{"compound": "AgZn2InS4", "space_group": "I-42m", "method": "HSE06", "theoretical least direct gap [eV]": 2.18}
{"compound": "MgNdO6OsPb", "space_group": "P21, #4", "method": "HSE06", "remark": "4f levels left out", "theoretical least direct gap [eV]": 2.57}
{"compound": "O6PtSi2", "space_group": "P-3, #147", "method": "r2SCAN", "theoretical least direct gap [eV]": 2.53}
{"compound": "BeBiLi", "space_group": "P63mc, #186", "method": "HSE06", "theoretical least direct gap [eV]": 1.30}
{"compound": "Ca(BrO3)2", "space_group": "Fdd2", "method": "HSE06", "theoretical least direct gap [eV]": 6.08}
{"compound": "cubic H6K2Si", "method": "HSE06", "theoretical least direct gap [eV]": 3.57}
{"compound": "HfIn2O5", "space_group": "P21/c, #14", "method": "r2SCAN", "theoretical least direct gap [eV]": 2.40}
{"compound": "AlFeH6Na", "space_group": "F-43m, #216", "method": "HSE06", "theoretical least direct gap [eV]": 3.03}
{"compound": "CaFeO4Sc", "space_group": "P21/c, #14", "method": "r²SCAN+U", "theoretical least direct gap [eV]": 2.57}
{"compound": "HfLaO5Sc", "space_group": "Pnma, #62", "method": "r2SCAN", "theoretical least direct gap [eV]": 4.33}
{"compound": "RbTl2Fe3O6", "space_group": "P21", "method": "HSE06", "theoretical least direct gap [eV]": 3.41}
{"compound": "CsCl-type OSr", "method": "r2SCAN", "theoretical least direct gap [eV]": 3.36, "lab value": "OSr (NaCl type, Fm-3m): smallest direct gap = 5.79 eV (single crystal, 2 K, direct gap at X point)"}
{"compound": "IrPtS5Zr", "space_group": "P21/m, #11", "method": "r²SCAN+rVV10", "theoretical least direct gap [eV]": 0.54}
{"compound": "Fe6Ga2Ir3O18Sc", "space_group": "P-31m, #162", "method": "HSE06", "theoretical least direct gap [eV]": 1.20}
{"compound": "ordered MnSe0.5S0.5", "space_group": "P-6m2, #187", "method": "HSE06", "theoretical least direct gap [eV]": 2.77}
{"compound": "AlFe3O6", "space_group": "R3, #146", "method": "HSE06", "theoretical least direct gap [eV]": 3.53, "density [g/cm³]": 5.00, "energy above competing phases [meV/atom]": 27}
{"compound": "B2Mg3N4", "space_group": "P42/n, #86", "method": "r2SCAN", "theoretical least direct gap [eV]": 3.44}
{"compound": "Ba4Mo2O12Tc", "space_group": "R-3m, #166", "method": "HSE06", "theoretical least direct gap [eV]": 2.31, "density [g/cm³]": 6.54, "energy above competing phases [meV/atom]": 45}
{"compound": "GaNO6Zn2", "space_group": "P-62m, #189", "method": "r²SCAN+rVV10", "theoretical least direct gap [eV]": 0.93}
{"compound": "O2Si", "space_group": "I-42d, #122", "method": "HSE06", "theoretical least direct gap [eV]": 7.11, "lab value": "O2Si (P42/mnm): optical gap = 8.75 eV (single crystal, 290 K, optical absorption threshold)"}
{"compound": "ZnCO3·5H2O", "space_group": "P-1", "method": "HSE06", "theoretical least direct gap [eV]": 6.03}
{"compound": "AsCu2K", "space_group": "I41/amd, #141", "method": "HSE06", "theoretical least direct gap [eV]": 1.42}
{"compound": "BaO6PbZr2", "space_group": "Imm2, #44", "method": "HSE06", "theoretical least direct gap [eV]": 5.06}
{"compound": "BiGaS5Ti", "space_group": "P-1, #2", "method": "r²SCAN+rVV10", "theoretical least direct gap [eV]": 0.62}